Computed values

Boltzmann transport at a constant relaxation time (r2SCAN's bands fitted to HSE06's, with spin-orbit coupling) gives rhombohedral ordered GeTe0.5Se0.5 (R3m) (temperature: 900, bands: hse06, doping: 19) a Seebeck coefficient with 10¹⁹ holes per cm³ at 900 K from the bands alone of 406 μV/K, a conductivity mass with 10¹⁹ holes per cm³ at 900 K of 0.29 mₑ, a complexity factor with 10¹⁹ holes per cm³ at 900 K of 6.9, a peak power factor with holes at 900 K for 10 fs of 88.3 μW/(cm K²), a peak power factor with holes at 900 K for 10 fs along the best axis of 94.1 μW/(cm K²) and a ratio of the best axis's peak power factor with holes at 900 K to the worst axis's at that doping of 1.2.
DFT (r2SCAN) predicts that trigonal HfTiN (P3m1) has a formation energy of -1.36 eV/atom.
r2SCAN, for its lowest face gives W2AlSi3 (P4mm) a surface energy of 2.24 J/m² and a work function of 3.90 eV.
DFT (r2SCAN) predicts that orthorhombic CaRh5As2 (Immm) has a net magnetic moment of 0.00 μB/atom.
r2SCAN+rVV10 gives monoclinic LiErCl4 (P2/c) a volume of 23.5 Å³/atom.
HSE06+D3 predicts that Sb4Se3S3 (Pmc21) has a calculated band gap of 1.40 eV. As measured, Sb4Se3S3 (alloy, Pnma) has a band gap of 1.33 eV (nanostructure, optical absorption).
hybrid DFT (HSE06) predicts that Cu2Al2TeSe3 (C2) has a highest vibration at Γ, without the longitudinal shift, in HSE06 of 363 cm⁻¹, a scattering efficiency of the strongest Raman line between 150 and 450 cm⁻¹ in HSE06 of 615.9 10⁻⁹ per cm and steradian, a scattering efficiency of all the Raman lines between 150 and 450 cm⁻¹, longitudinal ones aside, in HSE06 of 1956.4 10⁻⁹ per cm and steradian and a share of the strongest Raman line between 150 and 450 cm⁻¹ in the spectrum's area, in HSE06 of 28 %.
phonons at Γ and the response to a field (r2SCAN+rVV10) predicts that stannite CuZn2GaSe4 (I-42m) has a static permittivity, as AMSET was given it of 10.2 and a polar phonon's effective energy of 30 meV.
derived from AMSET without the carriers' screening of phonons (r2SCAN's bands fitted to HSE06's, with spin-orbit coupling), and from the phonons' Boltzmann equation (r2SCAN+rVV10) predicts that hexagonal La3AgSnSe7 (P63) has a peak figure of merit with electrons at 900 K for the lattice scaled from 300 K of 0.6.
DFT (r2SCAN) predicts that wurtz-stannite Ag2CdSnS4 has a formation energy of -0.46 eV/atom. As measured, Ag2CdSnS4 (phase not stated) has a formation enthalpy of -383.3 kJ/mol (298 K).
DFT (r2SCAN) gives hexagonal AuInS2 (P63/mmc) a volume of 23.8 Å³/atom.
r2SCAN+rVV10 predicts that tetragonal MgPdBi2 (P4/nmm) has a volume of 23.6 Å³/atom.